compound	space group	case	theory	remark	net magnetic moment [μB per atom]	lab value
MnBeSeS	Pmm2, No. 25	-	BLYP	not the ground state	1.25	-
Fe-Co-Pd-Ni compound FeCoPdNi	Pmmm, No. 47	-1% uniaxial strain parallel to [100]	DFT (PBEsol)	-	1.37	unstrained Fe0.25Co0.25Ni0.25Pd0.25 (alloy, Fm-3m): saturation moment per atom 1.478 μB (magnetization isotherm at 50 K)
Sr4MoVO8	Cmmm	-	PBE+U	-	0.21	-
Ni3SO6	R3, No. 146	-	LDA+U	not the ground state	0.60	-
Ni	Fm-3m	-	DFT (PBEsol)	-	0.66	saturation moment per atom 0.6 μB (bulk value)
Fe-Co-Ni compound Fe6CoNi	Amm2, No. 38	-	DFT (PBEsol)	-	2.20	-
perovskite MnRbF3	-	+1% (001) biaxial strain	AM05	-	0.00	-
Mn-Co-Pd-Ni compound MnCoPd3Ni3	P-4m2, No. 115	-1% (001) biaxial strain	DFT (PBE)	-	1.10	-
L10 PtFe	P4/mmm, No. 123	-	DFT-LDA	-	1.51	net moment 1.7 μB/atom
FeCuBaYO5	P4mm, No. 99	-	DFT (PBE)	-	0.48	-
FeCoNi2B4	Pmm2	-	DFT (PBEsol)	-	0.15	-
HMnO2	I4/m, No. 87	-	r2SCAN meta-GGA	-	1.00	-
O3-VNaS2	-	lattice parameters set to NaCrS2 values	DFT (PBE)	-	0.50	-
MnP2GeSe6	-	freestanding sheet	DFT-LDA	-	0.50	-
cadmium chromium selenide (CdCrSe2)	R3m, No. 160	-2% uniaxial strain parallel to [11-20]	DFT (PBE)	-	1.00	-
Ru-Co-Cu compound Ru3Co6Cu5	P3m1, No. 156	-	DFT (PBEsol)	-	0.54	-